DFT results

[PBE] As₃Hg₄Na (P4/mmm): density of states within about 0.2 eV of the Fermi level = 0.314 states/eV per atom
[PBEsol] ordered Sc₀.₈In₀.₂N (R3̄m): hole mass (harmonic mean over directions) = 0.382 m_e
[MACE-MPA-0 (machine-learned potential)] CO₈Sn₃ (P3m1) (remark: without LO-TO splitting): highest zone-center phonon = 1129 cm-1
[PBE] NbAlC2 (P4/mmm): elastic constant C13 = 142.5 GPa, elastic constant C33 = 412.9 GPa, elastic constant C44 = 151.1 GPa, Poisson's ratio (Hill average) = 0.241, longitudinal speed of sound in a polycrystal = 9.001 km/s, transverse speed of sound in a polycrystal = 5.255 km/s
[PBEsol] wurtzite InN (P63mc): volume = 15.8 Å³/atom [lab value: volume 15.39 Å³/atom (diffraction)]
[PBE] ordered Hf₀.₅Ti₀.₅Br₄ (P2): theoretical smallest direct gap = 1.772 eV
[MACE-MPA-0 (machine-learned potential)] Y3AlO6 (Cm): formation energy = -3.39 eV/atom
[PBE] Ag11CuSn4 (Pmm2), +1.2% biaxial strain in the (001) plane: volume = 19.2 Å³/atom
[GFN1-xTB (tight binding)] Ge2SiC (P-4m2): density of states within about 0.2 eV of the Fermi level = 0.090 states/eV per atom
[r2SCAN] C₅Si₄Ta (P3m1), (0001) plane strained biaxially by +0.75%: strain normal to the (0001) plane = -0.267 %
[PBEsol] Fe₃PdPt (P4mm): density = 12.09 g/cm³, mean distance to the nearest neighbour = 2.580 Å, lattice constant a = 2.696 Å, lattice constant c = 17.73 Å, mean distance from the Pd site to its 12 nearest neighbours = 2.662 Å
[MACE-MPA-0 (machine-learned potential)] CaFeO₆Sc₂ (R3̄) (remark: without LO-TO splitting): highest zone-center phonon = 548 cm-1
[GFN1-xTB (tight binding)] alpha-Ti (remark: without LO-TO splitting): highest zone-center phonon = 303 cm-1
[r2SCAN] NbO₄W (I4̄m2): lattice constant a = 3.983 Å, lattice constant c = 8.500 Å, density = 8.392 g/cm³, mean distance to the nearest neighbour = 1.992 Å
[MACE-MPA-0 (machine-learned potential)] AlCCrMo (P6₃mc): bulk modulus = 182 GPa
[PET-MAD-S 1.6 (machine-learned potential)] Ba (Im-3m): longitudinal speed of sound in a polycrystal = 2.194 km/s, transverse speed of sound in a polycrystal = 1.344 km/s, elastic Debye temperature = 111.0 K [lab value: longitudinal speed of sound 2.08 km/s (295 K), transverse speed of sound 1.16 km/s (W type (bcc)), Debye temperature 110 K (approximate value)]